Computed values

BaZrAl<sub>4</sub>Si<sub>3</sub>Ge (space group Pm, no. 6) by RPBE (remark: doubtful: it includes the strain energy of another functional's geometry) => ΔE<sub>mix</sub> vs. P2/m BaZrAl<sub>4</sub>Ge<sub>4</sub> and P2/m BaZrAl<sub>4</sub>Si<sub>4</sub> 2.619 meV atom⁻¹
Ag (space group C2/m), Pt substituting for Ag, 12.5% Pt by DFT (PBE) => N(E) within ~0.4 eV of E<sub>F</sub> 0.262 states/eV per atom
ordered Hf<sub>0.2</sub>Ti<sub>0.8</sub>N (space group C2/m, no. 12) by DFT (PBEsol) => cell parameter a 10.01 Å, b-axis lattice constant 3.026 Å, cell length c 7.400 Å
SnBiSbTe<sub>4</sub> (space group R3m, no. 160), neutral point defect V<sub>Sb</sub>, 28 atoms per supercell, pure elements as reference by vdW-DF-C09 (remark: doubtful: it includes the strain energy of another functional's geometry) => E<sub>f</sub> 1.57 eV
ordered FeS<sub>0.5</sub>Se<sub>0.5</sub> (space group P4mm, no. 99) by PET-OMat-S (machine-learned potential) (remark: doubtful: it includes the strain energy of another functional's geometry) => formation enthalpy -0.40 eV/atom
face-centered cubic Co(1 1 1) slab, film 12.2 angstroms in thickness by DFT (PBE) => net magnetization 1.68 μB/atom
WTiC<sub>2</sub>, (11-20)-oriented film, approximately 8 Å thick, {110} in cubic notation by RPBE => E<sub>vac</sub> − E<sub>F</sub> 3.97 eV
MgZnO2 (space group P-4m2), Ag substituting for Mg, 1 in 8 by DFT (r2SCAN) => net spin magnetisation per cell 1 μ_B, highest spin magnetic moment among all atomic sites 0.343 μ_B
RuPdSi<sub>4</sub>(11-20) slab (space group R-3m, no. 166), film 6.1 angstroms in thickness by DFT (PBEsol) => E<sub>vac</sub> − E<sub>F</sub> 4.76 eV
Pd2As (space group P31m) by DFT (PBEsol) => N(E) within ~0.4 eV of E<sub>F</sub> 0.512 states/eV per atom
ordered Sc<sub>0.75</sub>Al<sub>0.25</sub>N(11-20) slab (space group R-3m, no. 166), film 4.7 angstroms in thickness by DFT (PBE) => E<sub>surf</sub> 2.85 J/m²
GaInO<sub>3</sub> (space group Cm, no. 8) by DFT (PBEsol) => volumetric mass density 6.417 g/cm³, mean nearest-neighbour distance 1.944 Å, cell parameter a 12.52 Å, b-axis lattice constant 3.230 Å, cell length c 6.026 Å, β (conventional cell) 98.97 deg
rhombohedral In<sub>2</sub>O<sub>3</sub>(10-11) slab, film 9.2 angstroms in thickness by PBE0@PBE => calculated smallest direct gap 2.938 eV; vs measured: bulk In2O3 (cubic, Ia-3): band gap 2.8 eV
CaHCl(11-20) slab (space group P6<sub>3</sub>/mmc, no. 194), film 3.8 angstroms in thickness by PW91 => electron affinity (EA) 2.35 eV
MgGeN<sub>2</sub>(11-20) slab (space group P3m1, no. 156), film 9.6 angstroms in thickness by HSE06@PBE => calculated band gap E<sub>g</sub> 2.06 eV; vs measured: MgGeN2 (Pna21): band gap 4.28 eV (film, optical transmittance)
karrooite (MgTi<sub>2</sub>O<sub>5</sub>) (space group Cmcm, no. 63) by DFT (PBEsol) => calculated band gap E<sub>g</sub> 2.80 eV; vs measured: band gap 3.6 eV (298 K)
KAlSeTe (space group Fmmm, no. 69), point defect Cd<sub>Al</sub>, 1/8 substitution by DFT (r2SCAN) => calculated maximum gap around the Fermi energy 2.511 eV, calculated electronic gap between occupied and empty levels 0.000 eV
Mn<sub>3</sub>As<sub>2</sub> (space group C2/m, no. 12) by DFT (PBEsol) => minimum atomic pair distance r<sub>min</sub> 2.403 Å
CoNiSi<sub>2</sub>(0 0 1) slab (space group P2<sub>1</sub>, no. 4), film 17.9 angstroms in thickness by DFT (r2SCAN) => E<sub>vac</sub> − E<sub>F</sub> 4.82 eV
matlockite-type BaFCl(1 0 0) slab, film 6.5 angstroms in thickness by DFT (r2SCAN) => mean nearest-neighbour distance 2.738 Å, slab thickness d between the centres of the outermost atoms 4.494 Å, minimum atomic pair distance r<sub>min</sub> 2.505 Å
L11 NiCu(10-10) slab, film 5.0 angstroms in thickness by DFT (PBEsol) => E<sub>surf</sub> 2.34 J/m²
TiNiGe<sub>2</sub>, (110)-oriented film, slab thickness of about 10 Å, indexed in the ordered cell, Ni atoms nearest the surface replaced with Ir by r²SCAN+SOC => E<sub>vac</sub> − E<sub>F</sub> 4.58 eV
In2S3 (space group R-3c), (0001) surface, 8.9 Å film by PBE0@PBE => electron affinity (EA) 4.51 eV
GeSi4C5 (space group P3m1), Bi substituting for Si (site 2 of 4), 1 in 16 by optB88-vdW (remark: doubtful: it includes the strain energy of another functional's geometry) => energy of substitution 6.72 eV